## GaAlN2 in Cm
DFT (PBEsol) results
atomic volume: 11 Å³ per atom

## In4PAsSb2 in P3m1, #156, biaxially strained by -0.75% in the (0001) plane
RPBE results
atomic volume: 33 Å³ per atom

## Re3WS4Te4 in R3m, #160
r2SCAN+SOC results
remark: doubtful
DOS near E_F (about ±0.4 eV): 0.246 states/eV per atom

## AlTh in Cmcm, #63, +2.4% uniaxial strain parallel to [100]
DFT (PBEsol) results
atomic volume: 26 Å³ per atom

## In2Ga2P3Sb in P3m1
rev-vdW-DF2 results
atomic volume: 25 Å³ per atom

## RuPdSi2 in Pmc21, #26
SevenNet-l3i5 (machine-learned potential) results
heat of formation: -0.6 eV/atom

## simple cubic Si, biaxially strained by +1% in the (111) plane
r2SCAN+D3(BJ) results
atomic volume: 16 Å³ per atom
lab value: unstrained Si (Fd-3m): volume = 20.02 Å³/atom (298 K, diffraction)

## NiScO3 in P4mm, #99, under 1.5 GPa
PBE+D2 results
DOS near E_F (about ±0.2 eV): 0.285 states/eV per atom

## Mo2W2Nb in Cm, #8, biaxially strained by +2.4% in the (001) plane
DFT (PBE) results
DOS near E_F (about ±0.2 eV): 0.478 states/eV per atom
strain-induced change in total energy: 22.67 meV/atom
average in-plane stress (σ_xx + σ_yy)/2 (tensile > 0): 9.334 GPa

## RuCuAl2 in P4/mmm
DFT (PBEsol) results
bulk modulus B: 168 GPa

## CdHgZn2S4 in Cm, -3% biaxial strain in the (100) plane, other dimensions held
DFT (PBE) results
hole effective mass (harmonic mean over directions): 0.313 m₀

## ordered CdSe0.5Te0.5 in P-4m2, #115
PET-OMAD-S (machine-learned potential) results
shear modulus (VRH average): 13.63 GPa
isotropic Young's modulus in the Voigt–Reuss–Hill (VRH) scheme: 37.14 GPa
elastic stiffness c11: 69.22 GPa
elastic stiffness c12: 27.18 GPa
elastic stiffness c13: 39.07 GPa
elastic stiffness c33: 55.86 GPa

## Ga2BeO4 in P21/m, #11
PET-OMat-S+D3(BJ) (machine-learned potential) results
atomic volume: 11 Å³ per atom

## HfSSe in P3m1, #156
optB88-vdW results
calculated band-gap energy: 0.8 eV

## MnCrY2O6 in P21/c, #14
PBE+U results
total magnetic moment per atom: 0.7 μB/atom

## Bi2MnSe4 in C2/m, #12, biaxially strained by -1.5% in the (001) plane
HSE06 hybrid DFT results
total magnetic moment per atom: 0.7 μB/atom

## CoIrSi4 in P4/mmm, #123
BLYP results
DOS near E_F (about ±0.2 eV): 0.338 states/eV per atom

## GeSe, two-dimensional (2D) nanosheet, +1% in-plane biaxial strain
DFT-LDA results
strain-induced change in total energy: 1.748 meV/atom
mean normal membrane stress (tension positive): 0.723 N/m

## HfPbS3 in Pnma, #62
DFT (PBE) results
heat of formation: -1.2 eV/atom

## half-Heusler PtYSb, biaxially strained by -2% in the (001) plane
DFT-LDA results
hole effective mass (harmonic mean over directions): 0.093 m₀

## AuCs in Pm-3m, #221, -2.25% uniaxial deformation along [111], cell otherwise fixed
HSE06 hybrid DFT results
calculated direct band gap: 1.148 eV

## Hf4AlN3 in P63/mmc
PET-OMAD-S (machine-learned potential) results
heat of formation: -1.6 eV/atom

## KLiMn3O6 in C2, at 12 GPa
AM05 results
total magnetic moment per atom: 0.3 μB/atom

## SnO in Pmn21, #31, biaxially strained by -2.4% in the (010) plane
rVV10 results
remark: without LO-TO splitting
highest Γ-point phonon frequency: 458 cm-1

## NbTaCrC3 in Amm2, #38, FM ordering
RPBE results
max. atomic spin moment m_s: 2.031 μ_B

## SnSi5C6 in P31m
PET-OMAD-S+D3(BJ) (machine-learned potential) results
atomic volume: 11 Å³ per atom

## Ga2SeS in P63mc
PBE+D3 results
calculated direct band gap: 1.009 eV

## MnNF in Pmn21, #31, +2% uniaxial strain parallel to [001]
DFT (PBEsol) results
atomic volume: 11 Å³ per atom

## ordered Sn0.125Ge0.625Si0.25 in R3m, #160, biaxially strained by +1.5% in the (0001) plane
DFT (PBE) results
DOS near E_F (about ±0.2 eV): 0.046 states/eV per atom
strain-induced change in total energy: 4.541 meV/atom
average in-plane stress (σ_xx + σ_yy)/2 (tensile > 0): 2.026 GPa

## ordered Sn0.125Si0.875C in P3m1, #156, [11-20], [0001] shear strain component = +2.25%
DFT (PBE) results
hole effective mass (harmonic mean over directions): 0.693 m₀
strain-induced change in total energy: 2.343 meV/atom
τ: 2.983 GPa

## SnTiSi2O8 in Pmmm, #47
rigid-ion Morse (force field) results
bulk modulus B: 262 GPa

## AuScSTe in R3m
PBE+D3(BJ) results
heat of formation: -0.7 eV/atom